MACE-MPA-0 (machine-learned potential) run on Na2Li2OTe in R-3m, #166 (remark: without LO-TO splitting) finished: highest zone-center phonon = 424 cm-1
PBEsol run on tetragonal MoGe2, ε_biax = +1% in the (001) plane (remark: without LO-TO splitting) finished: highest zone-center phonon = 268 cm-1
PBE+D3(BJ) run on Te-I, pressure: 6 GPa (remark: without LO-TO splitting) finished: highest zone-center phonon = 132 cm-1 [measured: Te (crystalline tellurium, P3121) at ambient pressure: highest zone-centre phonon = 142 cm⁻¹ (Raman scattering)]
PW91 run on ordered Na0.5Li0.5C in Imm2, #44, ε_biax = +3% in the (010) plane (remark: without LO-TO splitting) finished: highest zone-center phonon = 1878 cm-1
optB88-vdW run on 3R-MoSSe in R3m, #160 (remark: without LO-TO splitting) finished: highest zone-center phonon = 425 cm-1 [measured: MoSSe (Janus 2H-type monolayer, P3m1): highest zone-centre phonon = 444 cm⁻¹ (monolayer, 10 K, Raman)]
PBE run on Ga2AlN3 in R3, #146, ε_biax = +2.4% in the (0001) plane (remark: without LO-TO splitting) finished: highest zone-center phonon = 660 cm-1
PBEsol+D3(BJ) run on anatase (TiO2), +2% biaxial strain parallel to (001), zero out-of-plane strain (remark: without LO-TO splitting) finished: highest zone-center phonon = 574 cm-1 [measured: unstrained TiO2 (anatase, I41/amd): highest zone-centre phonon = 639 cm⁻¹ (powder, Raman)]
PBEsol run on ordered Ga0.4Al0.6N in R3m, #160 (remark: without LO-TO splitting) finished: highest zone-center phonon = 825 cm-1
MACE-MPA-0 (machine-learned potential) run on ordered GaP0.5As0.5 in Pmn2_1, #31, ε_biax = -1% in the (001) plane (remark: without LO-TO splitting) finished: highest zone-center phonon = 348 cm-1
PET-OMat-S (machine-learned potential) run on ordered Ge0.2Si0.8C in I-4m2, #119 (remark: without LO-TO splitting) finished: highest zone-center phonon = 891 cm-1
PBE run on Sn2PbSeTe2 in P3m1 (remark: without LO-TO splitting) finished: highest zone-center phonon = 136 cm-1
PBEsol run on ordered AlP0.5As0.5 in R3m, #160, +1% [0001] uniaxial strain (remark: without LO-TO splitting) finished: highest zone-center phonon = 411 cm-1
PET-OMat-S (machine-learned potential) run on SnBi2Te4, 2D sheet (remark: without LO-TO splitting) finished: highest zone-center phonon = 137 cm-1
LDA run on KPbIClBr in Pmmm, #47 (remark: without LO-TO splitting) finished: highest zone-center phonon = 169 cm-1
SevenNet-0 (machine-learned potential) run on Zr2NTe in P4/mmm, #123 (remark: without LO-TO splitting) finished: highest zone-center phonon = 336 cm-1
PBEsol run on NaNbCl6, 2D sheet, biaxial strain ε∥ = +3% (remark: without LO-TO splitting) finished: highest zone-center phonon = 407 cm-1
PBEsol+U run on NiBr2, 2D sheet (remark: without LO-TO splitting) finished: highest zone-center phonon = 235 cm-1
PBE run on KNbO2S in P4mm, #99 (remark: without LO-TO splitting) finished: highest zone-center phonon = 483 cm-1
SevenNet-0 (machine-learned potential) run on Zn2ZrTiO6 in R3 (remark: without LO-TO splitting) finished: highest zone-center phonon = 687 cm-1
PBEsol run on CsRbMnH6 in F-43m, #216, at the lattice parameters of CsKMnH6 (remark: without LO-TO splitting) finished: highest zone-center phonon = 1703 cm-1
PBE run on Be in P6_3/mmc, #194, ε_biax = +0.8% in the (0001) plane (remark: doubtful; without LO-TO splitting) finished: highest zone-center phonon = 786 cm-1
SevenNet-0 (machine-learned potential) run on Mg10GaBi in C2, #5 (remark: without LO-TO splitting) finished: highest zone-center phonon = 217 cm-1
PBEsol run on ordered Mg0.75Zn0.25O in Pmmm, #47 (remark: without LO-TO splitting) finished: highest zone-center phonon = 565 cm-1
MACE-MPA-0 (machine-learned potential) run on WMo2N3 in P-6m2, #187 (remark: without LO-TO splitting) finished: highest zone-center phonon = 643 cm-1
PET-OMat-S (machine-learned potential) run on LiY3Pd2Cd2 in R-3m, #166 (remark: without LO-TO splitting) finished: highest zone-center phonon = 349 cm-1
PET-OMat-S (machine-learned potential) run on In3Ga2AlN6 in P3m1, #156 (remark: without LO-TO splitting) finished: highest zone-center phonon = 741 cm-1
GFN1-xTB (tight binding) run on InGaPAs in R3m, #160, +1% biaxial strain parallel to (0001), zero out-of-plane strain (remark: without LO-TO splitting) finished: highest zone-center phonon = 313 cm-1
PET-OMat-S (machine-learned potential) run on ordered CuCl0.8Br0.2 in I4/mmm, #139 (remark: without LO-TO splitting) finished: highest zone-center phonon = 224 cm-1
PBEsol run on HfTlAlBi2 in P-4m2, #115 (remark: without LO-TO splitting) finished: highest zone-center phonon = 256 cm-1
GFN1-xTB (tight binding) run on InAlPAs in R3m, #160, +6.75% [1-100]/[0001] shear strain (remark: without LO-TO splitting) finished: highest zone-center phonon = 382 cm-1
PET-OMAD-S (machine-learned potential) run on Sc2AsN in Cm, #8 (remark: without LO-TO splitting) finished: highest zone-center phonon = 584 cm-1
PBE run on Rb3Cl2Br in P-6m2, #187 (remark: without LO-TO splitting) finished: highest zone-center phonon = 149 cm-1